DFT results

Compound, Symmetry, System, Theory, Remark, Result, expt.
C10H8Br2Cl2N2Pt, "P-1, triclinic", under 4 GPa, rVV10, without LO-TO splitting, highest phonon wavenumber at q = 0 (without LO–TO splitting) 3157 cm-1, -
Ag5Au3, P4/mmm, on the lattice of Ag5Cu3, DFT-r2SCAN, -, mean nearest-neighbour distance 2.729 angstrom; mean radius of the first coordination shell around the gold site 2.844 angstrom, -
Ru4Cu3Al3, "Cm, monoclinic", +1.6% biaxial strain parallel to (001), DFT-r2SCAN, -, theoretical bandgap 0.00 eV, -
Fe7Si2O12, "C2/c, monoclinic", -, DFT (LDA), -, formation energy -1.81 eV/atom, -
CsLaPbF6, P321, P3 order with 40% unlike pairs, CAM-B3LYP, -, theoretical bandgap 9.33 eV, -
BaBi2O4, "R-3m, rhombohedral", -, rev-vdW-DF2, -, directional harmonic mean hole mass ⟨1/mh*⟩⁻¹ 1.162 mₑ; arithmetic mean of the Voigt and Reuss shear moduli 9.91 GPa; Hill-averaged Young's modulus 28.11 GPa; single-crystal elastic constant C11 106.3 GPa; single-crystal elastic constant C12 89.98 GPa, -
FeCoF6, "R-3, rhombohedral", -, CHGNet 0.3.0 (machine-learned potential), -, volume per atom 13.1 A^3/atom, -
ordered Cd0.75Hg0.25S, "Amm2, orthorhombic", "ε_biax = +1.5% in the (010) plane, all other strains zero", DFT-r2SCAN, -, CBM effective mass 0.13 mₑ, -
Ni3Sn, "P6_3/mmc, hexagonal", under 8 GPa, DFT (LDA), -, density of electronic states g(E) within roughly 0.2 eV on either side of the Fermi level 0.549 states/eV per atom, -
ordered Hf0.5Zr0.5TiNiRu, "P-4m2, tetragonal", -, DFT-HSE06, -, single-crystal elastic constant C33 222.4 GPa; single-crystal elastic constant C44 52.09 GPa; VRH Poisson's ratio 0.390; polycrystalline longitudinal elastic wave velocity vl 5.121 km s⁻¹; S-wave velocity of the polycrystalline material 2.172 km s⁻¹; Debye temperature ΘD from the average sound velocity 294.6 K, -
C6N4, "P2_1/c, monoclinic", -, r2SCAN+D3(BJ), -, lattice parameter a 6.891 angstrom; cell parameter along the c axis 9.401 angstrom; theoretical density 1.409 g/cm^3; mean nearest-neighbour distance 1.196 angstrom; β (conventional cell) 129.4 °; smallest separation between any carbon atom and another atom 1.153 angstrom, -
Mg6Se5S, "P-62m, hexagonal", -, DFT-PBEsol, -, formation energy -1.29 eV/atom, -
FeCr2S4, "Fd-3m, cubic", uniaxially strained by +0.5% along [001], PET-OMat-S (machine-learned potential), -, volume per atom 17.8 A^3/atom, unstrained FeCr2S4 (Fd-3m): volume 17.85 Å³/atom (diffraction)
Sc4RhCu2Ga, "R-3m, rhombohedral", -, DFT-PBEsol, -, formation energy -0.56 eV/atom, -
SnSe2, "R-3m, rhombohedral", -, RPA@r2SCAN, -, formation energy -0.43 eV/atom, SnSe2 (P-3m1): formation enthalpy -124.7 kJ/mol (298 K)
Lu2AsO2, "I4/mmm, tetragonal", -, DFT-HSE06, -, formation energy -2.76 eV/atom, -
GeBiSbTe4, -, sheet, GW (G0W0 from PBE), -, theoretical lowest direct band-gap energy E_dir 0.905 eV, -
C10H12As2O4, "P-1, triclinic", -, DSH, -, theoretical lowest direct band-gap energy E_dir 6.505 eV, -
C7Si5, "Pm, monoclinic", -, PET-MAD-S 1.6 (machine-learned potential), -, incompressibility 221 GPa, -
PtRhNiAl3, "P4mm, tetragonal", uniaxially strained by -2.4% along [110], DFT-r2SCAN, -, density of electronic states g(E) within roughly 0.2 eV on either side of the Fermi level 0.310 states/eV per atom; E(ε) − E(0) 3.902 meV per atom; longitudinal stress in uniaxial tension (+) or compression (−) -4.048 GPa, -
rutile SnO2, -, -, B3LYP, -, theoretical bandgap 2.85 eV, band gap 3.5 eV (n-type electrode)
C10H8, "P2_1/c, monoclinic", -, B3PW91, -, theoretical bandgap 4.29 eV, band gap 5.5 eV (upper end of the quoted range of measured gaps)
TaCuTe5, Cmcm, -, DFT-HSE06, doubtful: it includes the strain energy of another functional's geometry, formation energy -0.24 eV/atom, -
MnIr3, I4/mmm, spins parallel, DFT-PBEsol, -, lattice parameter a 3.774 angstrom; cell parameter along the c axis 7.557 angstrom; theoretical density 19.49 g/cm^3; mean nearest-neighbour distance 2.669 angstrom, -
CaHOBr, "P6_3mc, hexagonal", -, DFT-PBEsol, -, Debye temperature ΘD from the average sound velocity 314.6 K, -
ordered K0.5Li0.5NbO3, "Amm2, orthorhombic", -, DFT-PBEsol, -, directional harmonic mean hole mass ⟨1/mh*⟩⁻¹ 1.571 mₑ, -
TiReFe4, "F-43m, cubic", -, PET-OMat-S (machine-learned potential), -, formation energy -0.13 eV/atom, -
Co2NiAl, "Fm-3m, cubic", -, SCAN, doubtful, volume per atom 10.9 A^3/atom, -
Fe2ZnSi, "P4/mmm, tetragonal", -, PBEsol+SOC, -, density of electronic states g(E) within roughly 0.2 eV on either side of the Fermi level 0.894 states/eV per atom; maximum site-projected spin moment 0.710 Bohr magnetons; magnitude of the largest atomic orbital magnetic moment 0.032 Bohr magnetons, -
NbMn2Fe, "P4/mmm, tetragonal", -, DFT-HSE06, -, theoretical bandgap 0.00 eV, -
ordered InSbS1.5Te1.5, "P2/m, monoclinic", "+3.6% shear, axes [100] and [010]", rev-vdW-DF2, -, density of electronic states g(E) within roughly 0.2 eV on either side of the Fermi level 0.230 states/eV per atom; E(ε) − E(0) 2.740 meV per atom; τ_shear 0.877 GPa, -
EuCuAs, "I4_1md, tetragonal", -, DFT-HSE06, -, density of electronic states g(E) within roughly 0.2 eV on either side of the Fermi level 0.092 states/eV per atom; electron spin polarization in an energy window around EF 99.28 %; maximum site-projected spin moment 6.689 Bohr magnetons, "EuCuAs (hexagonal BeZrSi-type, P63/mmc): ordered moment 6.95 μB (for Eu, 1.5 K, powder neutron diffraction)"